DFT results

CoCl2, sheet, +2% uniaxial strain in its plane, at right angles to a shortest lattice vector, other dimensions held
functional: PBE+U
ionization energy: 7.5 eV

Ge4SSe2Te (Pm), biaxially strained by +2.25% in the (001) plane, cell otherwise fixed
functional: HSE06 hybrid DFT
computed band gap: 1.3 eV

Al2TeSe (R3m)
functional: DFT-LDA
computed band gap: 0.8 eV

ScSbSe2Te (R3m), +2.25% uniaxial deformation along [1-100]
functional: MACE-MPA-0+D3(BJ) (machine-learned potential)
volume: 26 Å³/atom

GaKSSe, two-dimensional crystal
functional: DFT-LDA
density of states within about 0.2 eV of the Fermi level: 1.398 states/eV per atom

2H-SiC (P63mc), -0.8% biaxial strain in the (10-10) plane
functional: PBE+D3
hole mass (harmonic mean over directions): 0.746 m_e
energy relative to the unstrained cell: 2.354 meV/atom
mean in-plane stress, positive in tension: -4.508 GPa
measured: unstrained SiC (6H, P63mc): hole mass = 1 m_e

HfZrN2 (Fdd2)
functional: MACE-MPA-0 (machine-learned potential)
shear modulus (Hill average): 147.9 GPa
Young's modulus (Hill average): 370.6 GPa
highest zone-centre vibration of the computed cell: 611.5 cm⁻¹
energy relative to the P-6m2 order: 4.764 meV/atom
Poisson's ratio (Hill average): 0.253
longitudinal speed of sound in a polycrystal: 6.571 km/s

Al3In2Sc2N7 (R3m), ε_biax = -3% in the (0001) plane
functional: r2SCAN meta-GGA
lattice constant a: 2.992 Å
lattice constant c: 53.78 Å
density: 5.958 g/cm³
mean distance to the nearest neighbour: 2.119 Å
shortest distance from N to its first shell of neighbours: 2.050 Å
longest distance from N to its first shell of neighbours: 2.267 Å

LiCdSn (P63/mmc), on the lattice of LiMgSn
functional: DFT (PBEsol)
computed band gap: 0.0 eV

anti-CdI2-type dititanium oxide
functional: GFN1-xTB (tight binding)
density of states within about 0.2 eV of the Fermi level: 2.029 states/eV per atom
mean Fermi velocity: 0.802 10⁵ m/s

InGa2N3 (I-4m2), -2% uniaxial strain along [001]
functional: PET-OMat-S (machine-learned potential)
volume: 13 Å³/atom

Co3RhRu4 (Pmm2), ε_biax = +1% in the (001) plane
functional: DFT (PBEsol)
lattice constant a: 2.662 Å
lattice constant b: 4.155 Å
lattice constant c: 8.961 Å
density: 11.46 g/cm³
mean distance to the nearest neighbour: 2.553 Å
shortest distance from Co to its first shell of neighbours: 2.531 Å

CdCo4Fe2Si (R-3m)
functional: DFT (PBEsol)
density: 8.729 g/cm³
mean distance to the nearest neighbour: 2.358 Å
lattice constant a: 4.011 Å
lattice constant c: 19.98 Å
mean distance from the Cd site to its 14 nearest neighbours: 2.688 Å

Al5CuMoW (P4/mmm), ε_biax = +0.8% in the (001) plane
functional: revTPSS
remark: doubtful
density of states within about 0.2 eV of the Fermi level: 0.125 states/eV per atom

TiLaKO4 (P4/nmm), 5 GPa
functional: DFT (PBEsol)
lattice constant a: 3.775 Å
lattice constant c: 13.15 Å
density: 5.137 g/cm³
mean distance to the nearest neighbour: 2.083 Å
shortest distance from K to its first shell of neighbours: 2.609 Å
longest distance from K to its first shell of neighbours: 2.676 Å
measured: TiLaKO4 (P4/nmm) at ambient pressure: a = 3.841, c = 13.47 Å (298 K, diffraction)

InSbSeTe2, sheet
functional: HSE06@PBE
computed band gap: 1.2 eV

In2Cu2S3Se (C2)
functional: DFT (PBEsol)
lattice constant a: 12.47 Å
lattice constant b: 5.552 Å
lattice constant c: 5.547 Å
density: 5.128 g/cm³
mean distance to the nearest neighbour: 2.345 Å
β of the conventional cell: 116.3 °

AlGaAsSb (Pmm2)
functional: optB88-vdW
formation energy: -0.3 eV/atom

CoFe2Mn (Cmmm), ε_biax = +4.5% in the (100) plane
functional: MEAM (force field)
volume: 12 Å³/atom

CaMgSi (calcium magnesium silicide) (Pnma)
functional: DFT (PBEsol)
longest distance from Ca to its first shell of neighbours: 3.458 Å

LiNa2AsO4 (P-6m2)
functional: revPBE
lowest optical phonon at the zone centre (negative if imaginary): 105.0 cm⁻¹

ZnHgSTe (R3m), 6 GPa
functional: revPBE+D3(BJ)
computed band gap: 0.0 eV

SnS2 (tin disulfide), two-dimensional crystal
functional: DFT (PBEsol)
hole mass (harmonic mean over directions): 0.446 m_e

Al2ScN3 (P63mc)
functional: DFT (PBEsol)
hole mass (harmonic mean over directions): 2.033 m_e

Ga2Co3Mn3 (R-3m), ε_biax = -1.2% in the (0001) plane
functional: DFT (PBE)
remark: doubtful
strain normal to the (0001) plane: 0.635 %

YSc2InN4 (I-4m2), -1% uniaxial strain along [001]
functional: DFT-LDA
energy relative to the unstrained cell: 1.201 meV/atom
uniaxial stress, positive in tension: -3.247 GPa

Cd2PbSSe2 (I-4m2)
functional: SevenNet-l3i5 (machine-learned potential)
remark: doubtful: the cell is unstable against strain in DFT
elastic constant C11: 56.09 GPa
elastic constant C12: 26.50 GPa
elastic constant C13: 37.44 GPa
elastic constant C33: 57.07 GPa
elastic constant C44: -8.92 GPa

CuAl3 (I4/mmm)
functional: DFT (PBEsol)
density: 4.054 g/cm³
mean distance to the nearest neighbour: 2.755 Å
lattice constant a: 3.897 Å
lattice constant c: 7.795 Å
mean distance from the Cu site to its 12 nearest neighbours: 2.756 Å

theta-alumina, ε_biax = +1.6% in the (001) plane
functional: GW (G0W0 from PBE)
computed band gap: 7.0 eV
measured: unstrained Al2O3 (θ, C2/m): band gap = 7.4 eV

InGaSb2 (C2/m)
functional: DFT (PBEsol)
remark: doubtful: it includes the strain energy of another functional's geometry
formation energy: 0.0 eV/atom

ScLuMg6 (P-6m2)
functional: rVV10
density of states within about 0.2 eV of the Fermi level: 0.873 states/eV per atom

Ba2SeS (P4/mmm)
functional: GW (G0W0 from LDA)
computed band gap: 3.1 eV